Simulation summary

compound, space group, case, theory, remark, theoretical band gap [eV], observed
h-BN, -, (0001) plane strained biaxially by +1.5%, GW (G0W0@PBE), -, 4.71, "unstrained BN (hexagonal, P63/mmc): band gap = 5.9 eV"
Au2InSb3, P3m1, -, HSE06, -, 0.00, -
fluorite-type CoSi2, -, at 3 GPa, LAK, -, 0.00, -
La2O3, P6/mmm, starting from the P321 structure, r2SCANh+D4, -, 2.68, La2O3 (P-3m1): band gap = 6.0 eV (approximate)
AlGaScN3, I4mm, (001) plane strained biaxially by -3%, GW (G0W0@PBE), -, 1.75, -
Mo3CrN2, C2/m, in the WMo3N2 lattice, LDA, doubtful, 0.00, -
TiMnGa2, Cmmm, "+2.25% biaxial strain in the (001) plane, other dimensions held", LDA, -, 0.00, -
GaIn2ScO6, R3, -, WC, -, 2.57, -
zinc blende ZnSe, -, (001) plane strained biaxially by +1.5%, PW91, -, 1.21, "unstrained ZnSe (zincblende, F-43m): band gap = 2.7 eV (298 K)"
PtZnO3, Cmcm, at 4 GPa, HSE06@PBE, -, 2.73, -
MgO, F-43m, -, GW (G0W0@LDA), -, 6.20, "MgO (phase not stated): band gap = 7.8 eV (bulk value, approximate)"
GeIn3SbSe7, P3m1, (0001) plane strained biaxially by -0.75%, PBE0, -, 1.13, -
GaAlPSb, I-4m2, -, PBE0, -, 1.72, -
Mg14SiAs, Amm2, -, r2SCAN, -, 0.00, -
InGaSb2, C222, +1.5% shear strain between [010] and [100], LDA, -, 0.00, "unstrained Ga0.5In0.5Sb (alloy, F-43m): band gap = 0.34 eV"
VWO4, Pmma, +1% uniaxial deformation along [100], PBE, -, 0.00, -
ordered Hf1.5Zr0.5N, Cc, -, r2SCAN, -, 0.00, -
tetragonal ZrSrO3, -, -, HSE06@PBE, -, 5.62, -
Cu2O, Pn-3m, -1.5% uniaxial deformation along [111], PBEsol+D3, -, 0.55, unstrained Cu2O (Pn-3m): band gap = 2.02 eV
Zr2ZnPbO6, P4/mmm, -, PBE, doubtful: the gap is so narrow that the bands may be crossed or inverted, 0.13, -
AuNaBr3, C2/m, [001]–[010] shear strain: +2.25%, HSE06, "doubtful: the step to a band edge, which was taken from another method's bands, may not hold here", 0.82, -
SnPb2S2Se, P3m1, -, WC, doubtful: the gap is so narrow that the bands may be crossed or inverted, 0.09, -
Pb3Ge3WO12, R3, +2% biaxial strain in the (0001) plane, PBE0@PBE, -, 5.75, -
ordered Cd0.25Zn0.75O, Cm, in the MgZn3O4 lattice, HSE06@PBE, -, 2.08, "Cd0.25Zn0.75O (alloy, P63mc): band gap = 2.46 eV (film, near-band-edge luminescence)"